- NiRu in R-3m: PBEsol density 11.02 g/cm³, mean distance to the nearest neighbour 2.556 Å, lattice constant a 2.589 Å, lattice constant c 12.44 Å, mean distance from the Ru site to its 12 nearest neighbours 2.572 Å
- PdSiZr in F-43m: GW (G₀W₀@PBEsol) theoretical band gap 1.05 eV
- rock-salt calcium sulfide: PBEsol lattice constant a 5.639 Å, density 2.672 g/cm³, mean distance to the nearest neighbour 2.820 Å, mean distance from Ca to its 6 nearest neighbours 2.820 Å; vs lab value: a = 5.69 Å (cubic), density 2.61 g/cm³
- 3C-SiC in F-43m: PBE0 theoretical smallest direct gap 6.709 eV; vs lab value: smallest direct gap 6.0 eV (3C, 298 K)
- cuprite cuprous oxide, at 15 GPa: MACE-MPA-0 (machine-learned potential) volume 12.0 Å³/atom; vs lab value: Cu2O (Pn-3m) at ambient pressure: volume 12.97 Å³/atom (diffraction)
- B2 cesium iodide: PBEsol bulk modulus 13 GPa; vs lab value: bulk modulus 12.5 GPa (CsCl type, 300 K, adiabatic, from measured single-crystal constants, ultrasonic pulse)
- zinc-blende cadmium selenide, +0.5% biaxial strain in the (001) plane: HSEsol theoretical band gap 1.41 eV; vs lab value: unstrained CdSe (sphalerite, F-43m): band gap 1.7 eV (300 K, direct)
- NbZrN2 in P-6m2: r2SCAN phonon-limited resistivity at 300 K 33.9 μΩ cm
- full-Heusler Fe2SnTi: r2SCAN energy of formation -0.09 eV/atom
- AsNb2P in P-6m2: r2SCAN lowest optical phonon at the zone centre (negative if imaginary) 206.0 cm⁻¹
- rock-salt hafnium nitride in Fm-3m, +0.8% uniaxial strain along [110]: PET-OMat-S (machine-learned potential) (remark: without LO-TO splitting) top optical phonon 476 cm-1
- rutile tin dioxide in P42/mnm, started as Pnnm: LDA (remark: doubtful: it includes the strain energy of another functional's geometry) energy relative to the rutile structure 0.01 meV/atom